Computed values

CaMg<sub>2</sub>Sb<sub>2</sub> (P-3m1, No. 164) (gap: HSE06, wavelength: 365, period: 100, width: 30, height: 150) was studied in an index that was given by hand (remark: with an index that was given by hand), where its wire-grid polarizer transmittance at 365 nm equals 58 %, its index of refraction of the film at 365 nm equals 4.02 and its extinction coefficient k of the film at 365 nm equals 2.49.

Within DFT (r2SCAN), Be<sub>2</sub>Nb<sub>4</sub>SiW (I4/mcm, No. 140) is found to have a ρ of 8.49 g/cm^3, a formation energy ΔE<sub>cp</sub> relative to the most competing phases of 19 meV per atom, an E<sub>coh</sub> per atom of 6.15 eV per atom and an electronic density of states at the Fermi level N(E<sub>F</sub>) of 0.55 per eV per atom.

K3VO3 (C2/m) was studied in r2SCAN+U, where its G-modulus equals 20 GPa and its elastic modulus (E) equals 51 GPa.

Within DFT (r2SCAN), the (01-13) surface plane of Ga<sub>3</sub>NaP<sub>4</sub>Sn (P3m1, No. 156) (remark: may be polar) is found to have a surface energy σ of 0.90 J/m^2.

Cs<sub>2</sub>F<sub>6</sub>FeRb (Fm-3m, No. 225) was studied in r2SCAN+U (remark: the magnetic order is undecided), where its site magnetic moment (max.) equals 4.10 μB, its saturation magnetization equals 0.00 T and its FM stabilisation energy against the most favourable competing order equals 0.0 meV per magnetic atom.

Fe<sub>2</sub>GaNiTe<sub>2</sub> (P6<sub>3</sub>/mmc, No. 194) was studied in DFT (r2SCAN), where its site magnetic moment (max.) equals 2.96 μB, its saturation magnetization equals 0.00 T, its modulus of the electron spin polarization P(E<sub>F</sub>) equals 0.00 % and its FM stabilisation energy against the most favourable competing order equals -47 meV per magnetic atom.

Within DFT (r2SCAN), Fe<sub>3</sub>Ho<sub>2</sub>Si<sub>5</sub> (P4/mnc, No. 128) is found to have a V/N of 14.4 Å³ per atom.

AlO<sub>6</sub>Pt<sub>3</sub> (P2<sub>1</sub>/m, No. 11) was studied in DFT (r2SCAN), where its bulk modulus equals 69 GPa.

HfO<sub>6</sub>Te<sub>2</sub> (P2<sub>1</sub>/c, No. 14) was studied in r2SCAN+rVV10, where its magnetic moment equals 0.00 μB/atom.

Within HSE06, on the structure from r2SCAN, of the electrons alone, at long wavelengths, BiCr<sub>2</sub>GdO<sub>6</sub> (Pmn2<sub>1</sub>, No. 31) is found to have a HSE06 birefringence of 0.010 and a HSE06 refractive index of 2.370.

Within Boltzmann equation in r2SCAN+rVV10, AgCdRbTe<sub>2</sub> (Pnma, No. 62) (temperature: 300) is found to have a r²SCAN+rVV10 κ<sub>l</sub>,avg at T = 300 K of 0.53 W/m·K, a κ<sub>lat</sub> along the lowest-conductivity axis (T = 300 K, BTE, r²SCAN) of 0.45 W/m·K, a κ<sub>ph</sub> anisotropy ratio (max/min, 300 K, r2SCAN-BTE) of 1.31, an average phonon linewidth-to-frequency ratio at 300 K from the Boltzmann transport equation with r2SCAN of 6.15 % and a fractional contribution of intermode tunnelling to κ<sub>ph</sub> at T = 300 K from the phonon Boltzmann equation in r2SCAN of 22.66 %.

Within DFT (r2SCAN), Mo<sub>3</sub>NO<sub>3</sub> (P6<sub>3</sub>/m, No. 176) is found to have a bulk modulus of 182 GPa.

Within DFT (r2SCAN), InAl2F9 (P321) is found to have a ρ of 3.85 g/cm^3, a formation energy ΔE<sub>cp</sub> relative to the most competing phases of 28 meV per atom and an E<sub>coh</sub> per atom of 4.94 eV per atom.

Within DFT (r2SCAN), Zn<sub>7</sub>(CN<sub>2</sub>)<sub>6</sub>(OH)F (Imm2, No. 44) is found to have a r2SCAN electronic dielectric constant of 3.30.

B<sub>2</sub>Ba<sub>3</sub>FLiNb<sub>2</sub>O<sub>11</sub> (Amm2, No. 38) was studied in DFT (r2SCAN), where its G-modulus equals 29 GPa and its elastic modulus (E) equals 80 GPa.

Within DFT (r2SCAN), MgZnO2 (P4/nmm) is found to have a ρ of 5.31 g/cm^3, a formation energy ΔE<sub>cp</sub> relative to the most competing phases of 51 meV per atom and an E<sub>coh</sub> per atom of 4.47 eV per atom.

WS<sub>2</sub> (tungsten disulfide) (P6<sub>3</sub>/mmc, No. 194) was studied in HSE06+D3, where its magnetic moment equals 0.00 μB/atom.

Within DFT (r2SCAN), BaGaMgNaS<sub>2</sub>Se<sub>2</sub> (P-4, No. 81) is found to have a G-modulus of 18.4 GPa and an elastic modulus (E) of 47.8 GPa.

Within DFT (r2SCAN), Au<sub>5</sub>K<sub>3</sub>Pd (P-3m1, No. 164) is found to have a G-modulus of 26 GPa and an elastic modulus (E) of 69 GPa.

Ge<sub>4</sub>S<sub>7</sub>SeSn<sub>4</sub> (P2<sub>1</sub>, No. 4) was studied in rev-vdW-DF2, where its ΔE<sub>f</sub> equals -0.42 eV per atom.

H<sub>12</sub>Li<sub>3</sub>MgPd<sub>2</sub> (P-4m2, No. 115) was studied in DFT (r2SCAN), where its bulk modulus equals 42 GPa.

Within r2SCAN+U, InV3O9 (P21/m) is found to have a ΔE<sub>f</sub> of -2.21 eV per atom.

Within DFT (r2SCAN), rutile titanium dioxide (P4<sub>2</sub>/mnm, No. 136) is found to have a V/N of 10.4 Å³ per atom. Experimentally, TiO2 (P42/mnm) has a volume of 10.41 Å³/atom (diffraction).

α-ferric oxide (R-3c, No. 167) was studied in r2SCAN+U, where its G-modulus equals 93 GPa and its elastic modulus (E) equals 243 GPa. In the lab, Fe2O3 (R-3c) shows a shear modulus of 91 GPa (hematite, 298 K) and a Young's modulus of 200 GPa (hematite, approximate).